Simulation summary

According to DFT-r2SCAN, cesium vanadium bromide (CsVBr₃) in No. 194 (+1.5% equibiaxial strain in (10-10)) (remark: not the ground state) has a net magnetic moment μ of 0.6 Bohr magnetons per atom.
According to DFT-PBEsol, manganese vanadium arsenide (MnVAs₂) in No. 164 has a net magnetic moment μ of 0.7 Bohr magnetons per atom.
According to DFT-PBEsol, manganese oxide (MnO) in No. 166 (-1% equibiaxial strain in (0001)) has a net magnetic moment μ of 0.0 Bohr magnetons per atom.
At the DFT-PBE level, the Co-Ni-Cu compound CoNi₂Cu₂ in No. 160 (-0.5% equibiaxial strain in (0001)) shows a net magnetic moment μ of 0.5 Bohr magnetons per atom.
At the DFT-PBEsol level, Mn3O4 in Fd-3m (at 8 GPa) shows a net magnetic moment μ of 0.1 Bohr magnetons per atom. Experiment gives Mn3O4 (spinel) at ambient pressure a saturation moment per atom of 0.264 μB (4 K).
At the DFT-PBE level, the Co-Pd compound CoPd in No. 221 shows a net magnetic moment μ of 1.1 Bohr magnetons per atom. In the lab, CoPd (alloy, Fm-3m) shows a saturation moment per atom of 1.165 μB (magnetic induction).
According to DFT-PBEsol, manganese bismuth selenide (MnBi₂Se₄) in No. 12 (-1.5% biaxial (001) strain at constant perpendicular cell length) has a net magnetic moment μ of 0.7 Bohr magnetons per atom.
At the DFT-r2SCAN level, zirconium vanadium nitride (ZrVN₂) in No. 123 shows a net magnetic moment μ of 0.5 Bohr magnetons per atom.
At the DFT-PBE level, palladium nickel manganese nitride (Pd₃Ni₃Mn₂N₂) in No. 99 (uniaxial [001] strain of -1.6%) shows a net magnetic moment μ of 1.0 Bohr magnetons per atom.
At the DFT-r2SCAN level, MnFe2Ni3 in P2/m shows a net magnetic moment μ of 1.9 Bohr magnetons per atom.
At the DFT-PBE level, gold vanadium molybdenum carbide (AuVMoC₂) in No. 58 shows a net magnetic moment μ of 0.0 Bohr magnetons per atom.
At the HSE03 level, AgDyO2 in I41/amd shows a net magnetic moment μ of 1.2 Bohr magnetons per atom.